Within DFT (PBEsol), tetragonal Se4 V1 Y1 [I4₁/amd] is found to have a formation energy of -1.0 eV per atom.
cubic Fe1 Ga1 Rh1 Zr1 [F4̄3m] (+1.5% biaxial strain in the (001) plane) was studied in DFT (PBEsol), where its density of states within about 0.2 eV of the Fermi level equals 0.181 states/eV per atom, its mean Fermi velocity equals 2.744 10⁵ m/s, its energy relative to the unstrained cell equals 6.488 meV/atom and its mean in-plane stress, positive in tension equals 4.786 GPa.
Within PET-MAD-S 1.6 (machine-learned potential), orthorhombic Ca1 Mg1 Si3 [Pmn2₁] (remark: without LO-TO splitting) is found to have a highest zone-center phonon of 451 cm⁻¹.
Within DFT (PBEsol), tetragonal Pd1 Sr1 Zn3 [I4mm] is found to have a density of states within about 0.2 eV of the Fermi level of 0.445 states/eV per atom, a shear modulus (Hill average) of 15.65 GPa, a Young's modulus (Hill average) of 43.47 GPa, an elastic constant C11 of 85.68 GPa, an elastic constant C12 of 42.07 GPa and an elastic constant C13 of 65.17 GPa.
Within DFT (r2SCAN), monoclinic Ag2 Hg1 Se3 Si1 Te1 [Cm] (+0.75% biaxial strain in the (001) plane) is found to have a lattice constant a of 8.597 Å, a lattice constant b of 8.437 Å, a lattice constant c of 7.327 Å, a density of 6.160 g/cm³, a mean distance to the nearest neighbour of 2.465 Å and a shortest distance from Se to its first shell of neighbours of 2.288 Å.
rhombohedral Hg3 Mg1 Se4 [R3m] was studied in DFT (PBEsol), where its formation energy equals -0.5 eV per atom.
rhombohedral Lu1 N2 Zr1 [R3̄m] was studied in DFT (r2SCAN), where its volume equals 13 Å³ per atom.
Within hybrid DFT (HSE06), Na2PdC2 [P-3m1] (-3.6% uniaxial strain along [0001]) is found to have a calculated band gap of 1.4 eV. Experiment gives unstrained Na2PdC2 (P-3m1) a smallest direct gap of 2.09 eV (powder, diffuse reflectance).
cubic Au1 Co4 Ti1 [F4̄3m] was studied in PBEsol+DMFT, where its largest lasting moment of a d shell in the paramagnet equals 0.657 μB, its largest instantaneous moment of a d shell equals 1.629 μB and its mass enhancement of the quasiparticles equals 2.063.
Within LAK, orthorhombic Ni1 Pt1 Ru2 [Cmmm] (+1.6% biaxial strain in the (100) plane) is found to have a calculated band gap of 0.0 eV.
Within hybrid DFT (HSE06), orthorhombic Al3 Zr2 [Fdd2] is found to have a calculated band gap of 0.0 eV.
Within MACE-MPA-0 (machine-learned potential), GaAl3N2P2 [P3m1] (+4.5% biaxial strain in the (0001) plane) is found to have a lowest optical phonon at the zone centre (negative if imaginary) of 90.60 cm⁻¹.
Within TASK, MgBi2Te4 [R-3m] (+3.6% shear strain between [0001] and [1-100]) is found to have a calculated band gap of 1.5 eV.
Within DFT (r2SCAN), In3AlO6 [P-6m2] (+0.8% uniaxial strain along [11-20]) (remark: without LO-TO splitting) is found to have a highest zone-center phonon of 766 cm⁻¹.
trigonal bismuth sulfide iodide [P3m1] was studied in PET-OMat-S+D3(BJ) (machine-learned potential), where its volume equals 32 Å³ per atom. In the lab, BiSI (Pnma) shows a volume of 29.62 Å³/atom (diffraction).
tetragonal Ag1 Ga2 Li1 Se4 [I4̄2m] was studied in PET-OMAD-S+D3(BJ) (machine-learned potential), where its formation energy equals -0.6 eV per atom.
hexagonal Al1 N2 S1 Ti4 [P6̄m2] was studied in DFT (r2SCAN), where its formation energy equals -1.5 eV per atom.
Within DFT-LDA, 1T-PtSe2 [P-3m1] (+0.75% shear strain between [11-20] and [0001]) (remark: doubtful: it relaxed to a cell whose proportions differ from the given one's by over 8%) is found to have a calculated band gap of 0.0 eV. Experimentally, PtSe2 (1T, P-3m1) has a band gap of 0.62 eV (film, bilayer, scanning tunneling spectroscopy).
ilmenite-type MgSnO3 [R-3] was studied in DFT (PBEsol), where its volume equals 11 Å³ per atom.
Within DFT (PBEsol), tetragonal Co1 Cu2 N1 Pd1 [P4/mmm] (remark: without LO-TO splitting) is found to have a highest zone-center phonon of 684 cm⁻¹.
Zr2SbP [P63/mmc] was studied in rSCAN, where its volume equals 21 Å³ per atom.
Within DFT (PBEsol), tetragonal Ag1 Ru2 [I4/mcm] is found to have a calculated band gap of 0.0 eV.
tetragonal Au1 Hf1 [P4/nmm] was studied in DFT-LDA, where its density of states within about 0.2 eV of the Fermi level equals 0.476 states/eV per atom.
Within hybrid DFT (HSE06), orthorhombic Ge2 N2 O1 [Cmc2₁] is found to have a calculated band gap of 4.4 eV.
Within DFT (PBEsol), trigonal Cd1 Hg2 Se6 Zn3 [P3m1] (remark: doubtful) is found to have a lattice thermal conductivity along the c axis at 300 K of 0.484 W/(m K).
tetragonal In1 Zr8 [I4/mmm] was studied in DFT-LDA, where its volume equals 21 Å³ per atom.
Within DFT (r2SCAN), orthorhombic Al1 Au1 Ca1 Zn1 [Cmc2₁] is found to have a phonon-limited resistivity at 300 K of 19 μΩ cm.
Within MS-PBEl, MgCdS2 [P4/mmm] is found to have a formation energy of -0.9 eV per atom.
orthorhombic Al2 S2 Se1 [Imm2] was studied in DFT (PBEsol), where its electron effective mass equals 0.38 electron masses.
Within r2SCANh, monoclinic Ba1 S3 Si1 [C2/m] is found to have a volume of 25 Å³ per atom.
Within N12, Sr2SH2 [I4/mmm] is found to have a shear modulus (Hill average) of 21.25 GPa, a Young's modulus (Hill average) of 55.26 GPa, an elastic constant C11 of 112.7 GPa, an elastic constant C12 of 9.04 GPa and an elastic constant C13 of 20.13 GPa.
cubic trichromium silicide [Fm3̄m] (-0.8% uniaxial strain along [001]) was studied in DFT (PBEsol) (remark: without LO-TO splitting), where its highest zone-center phonon equals 390 cm⁻¹.